Simulation summary

When Re3Tc (P6_3/mmc) is calculated with LDA, the calculated band gap is 0.0 eV.

When AlNaO8Si3 (P-1) is calculated with HSE06, the calculated band gap is 6.9 eV.

When Be (P6/mmm) is calculated with r2SCAN, the calculated band gap is 0.0 eV. As measured, Be (P63/mmc) has a band gap of 0 eV (a metal, no gap).

When Ba3PtTe2 (Immm) is calculated with HSE06, the calculated band gap is 2.4 eV.

When CaHgNa2 (Pmmn) is calculated with r2SCAN+rVV10, the calculated band gap is 0.0 eV.

When TbOBr (P4/nmm) is calculated with HSE06 (remark: 4f levels left out), the calculated band gap is 5.6 eV.

When LuSeF (Pmmn) is calculated with HSE06, the calculated band gap is 2.8 eV.

We ran r2SCAN on BaZn2F6 (P-31m) and found that its calculated band gap is 5.4 eV.

We ran r2SCAN on Li6Tl2Si (Cmmm) and found that its calculated band gap is 0.0 eV.

When FeTiTe (F-43m) is calculated with HSE06, the calculated band gap is 2.0 eV.

When ZrFeSi (Pnma) is calculated with r2SCAN, the calculated band gap is 0.0 eV.

We ran HSE06 on PaO(IO4) (P21) and found that its calculated band gap is 4.2 eV.

We ran HSE06 on LiO3Sb (R3c) and found that its calculated band gap is 3.9 eV.

We ran HSE06 on RbNa2Ag3P2 (R-3m) and found that its calculated band gap is 1.1 eV.

We ran r2SCAN+D4 on GeS2 (P4_2/nmc) and found that its calculated band gap is 1.5 eV. Experimentally, GeS2 (amorphous) has an optical gap of 3.15 eV.

When Be4P4Sc (P-3m1) is calculated with r2SCAN, the calculated band gap is 0.0 eV.

When Li2CaSiO4 (Pmc21) is calculated with DD-r2SCANH, the calculated band gap is 9.1 eV.

When BaTeCl6 (R-3) is calculated with r2SCAN+rVV10, the calculated band gap is 3.1 eV.

We ran DD-r2SCANH on BK2NaP2 (C2/m) and found that its calculated band gap is 3.4 eV.

We ran r2SCAN+rVV10 on CdGeHgTe4 (I-4) and found that its calculated band gap is 0.8 eV.

When ClHg3S4Sb (R3) is calculated with DD-RSH-CAM with spin-orbit coupling, the calculated band gap is 3.2 eV.

When Cl2MgO4 (C2) is calculated with DD-r2SCANH, the calculated band gap is 6.3 eV.

When Hg3Li5 (P6_3/mcm) is calculated with r2SCAN+rVV10, the calculated band gap is 0.0 eV.

We ran HSE06 on AsLiO5Th3 (R-3m) and found that its calculated band gap is 0.0 eV.

We ran QSGW on BaPb2S3 (C2/m) and found that its calculated band gap is 2.6 eV.

When Br2SeZn2 (P-4m2) is calculated with DD-RSH-CAM with spin-orbit coupling, the calculated band gap is 4.3 eV.

We ran r2SCAN+U on La2CoGaO6 (P4/m) and found that its calculated band gap is 1.6 eV.

We ran r2SCAN on PbSe3Zr (Pnma) and found that its calculated band gap is 0.9 eV.

When rock salt AgBr is calculated with DD-r2SCANH with spin-orbit coupling, the calculated band gap is 2.5 eV. Experiment gives AgBr (Fm-3m) a band gap of 2.5 eV (powder, UV-vis diffuse reflectance).

When beta-InCl (Cmcm) is calculated with HSE06, the calculated band gap is 2.3 eV.

We ran HSE06 on ClCu3I2 (Imm2) and found that its calculated band gap is 2.5 eV.

We ran HSE06 with spin-orbit coupling on AsAu2K (P4/nmm) and found that its calculated band gap is 0.7 eV.